{"compound": "Ag2CuPS4", "space_group": "Aem2, orthorhombic", "method": "r²SCAN", "mean atomic volume [Å^3/atom]": 19.9}
{"compound": "Sr2LiAgIn4Si2", "space_group": "Amm2, orthorhombic", "method": "PET-OMat-S (machine-learned potential)", "mean atomic volume [Å^3/atom]": 24.6}
{"compound": "C4S6", "space_group": "P21/c", "system": "at 1.5 GPa", "method": "PET-OMAD-S+D3(BJ) (machine-learned potential)", "mean atomic volume [Å^3/atom]": 15.4}
{"compound": "Ti3FeO6", "space_group": "Cmc21, orthorhombic", "method": "r²SCAN", "mean atomic volume [Å^3/atom]": 9.7}
{"compound": "C8H8OSe2", "space_group": "P-1, triclinic", "system": "0.5 GPa", "method": "rVV10", "remark": "doubtful: the cell isn't fully relaxed", "mean atomic volume [Å^3/atom]": 10.5}
{"compound": "Ba2UCoO6", "space_group": "Fm-3m", "method": "MACE-MPA-0 (machine-learned potential)", "mean atomic volume [Å^3/atom]": 15.2}
{"compound": "AlB2-type chromium diboride", "space_group": "P6/mmm, hexagonal", "method": "TM", "mean atomic volume [Å^3/atom]": 7.6, "observed": "volume = 7.82 Å³/atom (diffraction)"}
{"compound": "GaAlSe2", "space_group": "I4/mcm, tetragonal", "system": "+1% equibiaxial strain in (001)", "method": "PET-MAD-S 1.6 (machine-learned potential)", "mean atomic volume [Å^3/atom]": 24.4}